Computed values

When a free-standing 2D crystal of niobium diselenide is calculated with PBEsol, the ΔHf is -0.86 eV per atom.
We ran MS2 on Li3Cl2F (space group I4/mmm) and found that its ΔHf is -2.17 eV per atom.
We ran PBEsol on Hg5S3Se2 (space group R3m) and found that its ΔHf is -0.18 eV per atom.
We ran PBEsol on Cs2HfBr3I3 (space group R3m) and found that its ΔHf is -1.66 eV per atom.
When TaNbC (space group P2/m) is calculated with PET-OMat-S (machine-learned potential), the ΔHf is -0.57 eV per atom.
When lead metastannate (space group I4/m) is calculated with PBE, the ΔHf is -1.25 eV per atom.
We ran PBEsol+D3(BJ) on In3P2As (space group Pmm2) (remark: doubtful: it includes the strain energy of another functional's geometry) and found that its ΔHf is -0.14 eV per atom.
We ran LDA on BAlAsSb (space group R3m) and found that its ΔHf is 0.33 eV per atom.
When dititanium nitride (space group R-3m) is calculated with PBE, the ΔHf is -1.26 eV per atom. When Ti2N (P42/mnm) is measured, the formation enthalpy is -397.4 kJ/mol (handbook value quoted as experimental).
We ran PBEsol on CdZnWO4 (space group Pmc2_1) and found that its ΔHf is -1.43 eV per atom.
When Ir2GeSi (space group Pmn2_1) is calculated with revPBE (remark: doubtful: it includes the strain energy of another functional's geometry), the ΔHf is -0.44 eV per atom.
We ran PET-MAD-S 1.6 (machine-learned potential) on HfTaW2Si4 (space group Pmmm) and found that its ΔHf is -0.03 eV per atom.
When TaGeC2 (space group P6_3mc) is calculated with LDA, the ΔHf is 0.39 eV per atom.
We ran PW91 on 4H-zinc sulfide (space group P6_3mc) (started as P63mc) (remark: doubtful: it includes the strain energy of another functional's geometry) and found that its ΔHf is -0.85 eV per atom. Measurements on ZnS (zincblende, F-43m) find a formation enthalpy of -206 kJ/mol (298.15 K).
We ran LDA on In2TeS (space group Fmmm) and found that its ΔHf is -0.34 eV per atom.
When palladosilicide (palladium silicide) is calculated with LDA (remark: doubtful: it includes the strain energy of another functional's geometry), the ΔHf is -0.76 eV per atom. Measurements on Pd2Si (P-62m) find a formation enthalpy of -240 kJ/mol, or -0.828 eV/atom (298 K).